According to DFT (r2SCAN), Zr$_6$TiAs$_2$ (space group P$\bar{6}$2m, hexagonal) has a volume of 20.5 Å³ per atom.
According to r2SCAN+U, Li$_4$Cr$_2$Si$_3$O$_{10}$ (space group C2/c, monoclinic) has a volume of 10.9 Å³ per atom.
At the DFT (r2SCAN) level, RaCe$_2$CoS$_5$ (space group I4/mcm, tetragonal) shows a volume of 23.9 Å³ per atom.
At the DFT (r2SCAN) level, VFe$_{14}$Co (space group Cmmm, orthorhombic) shows a volume of 11.7 Å³ per atom.
According to DFT (r2SCAN), Hf$_3$Mn$_2$Fe (space group P4/mmm, tetragonal) has a volume of 16.6 Å³ per atom.
According to DFT (r2SCAN), V$_2$Ni$_3$Ir$_4$ (space group C2/m, monoclinic) has a volume of 12.8 Å³ per atom.
At the r2SCAN+rVV10 level, Cs$_2$Er$_2$NpS$_6$ (space group C2/m, monoclinic) shows a volume of 30.5 Å³ per atom.
According to DFT (r2SCAN), CaZnAl (space group C2/m, monoclinic) has a volume of 21.5 Å³ per atom.
At the DFT (r2SCAN) level, LaNiAuSn2 (space group P4/nmm) shows a volume of 22.0 Å³ per atom.
At the DFT (r2SCAN) level, Zr2Nb4Al3C3 (space group C2/c) shows a volume of 15.3 Å³ per atom.
According to DFT (r2SCAN), La$_2$MgAu$_4$Ga$_3$ (space group P$\bar{4}$m2, tetragonal) has a volume of 21.3 Å³ per atom.
At the DFT (r2SCAN) level, HfNi15Si4 (space group P4/mmm) shows a volume of 10.8 Å³ per atom.
At the DFT (r2SCAN) level, Y16Mg3Pd4Al (space group R3m) shows a volume of 27.5 Å³ per atom.
At the DFT (r2SCAN) level, LuNi$_4$B (space group P6/mmm, hexagonal) shows a volume of 11.8 Å³ per atom.
According to DFT (r2SCAN), Cu$_5$O$_4$(PO$_4$)$_2$ (space group P$\bar{1}$, triclinic) has a volume of 10.8 Å³ per atom. As measured, Cu5O4(PO4)2 (P21/c) has a volume of 11.51 Å³/atom (diffraction).
At the DFT (r2SCAN) level, Sc$_2$Rh$_3$Ga (space group P$\bar{3}$m1, trigonal) shows a volume of 15.4 Å³ per atom.
At the DFT (r2SCAN) level, ScZrIr$_2$ (space group P4/mmm, tetragonal) shows a volume of 17.2 Å³ per atom.
According to DFT (r2SCAN), KIO3 (space group R3) has a volume of 17.8 Å³ per atom. When KIO3 (P1) is measured, the volume is 17.76 Å³/atom (diffraction).
According to DFT (r2SCAN), SrTiTeO6 (space group P-31c) has a volume of 13.9 Å³ per atom.
According to DFT (r2SCAN), Cu2NbAl (space group P4/mmm) has a volume of 13.8 Å³ per atom.
At the r2SCAN+rVV10 level, Cs3SiTe3 (space group C2/m) shows a volume of 44.8 Å³ per atom.
At the r2SCAN+U level, ordered Ba$_{0.75}$Sr$_{0.25}$CoO$_3$ (space group Pm, monoclinic) shows a volume of 13.0 Å³ per atom.
At the r2SCAN+rVV10 level, AmI4 (space group P-1) shows a volume of 41.3 Å³ per atom.
At the DFT (r2SCAN) level, YTi2Ir2 (space group I4/mmm) shows a volume of 19.2 Å³ per atom.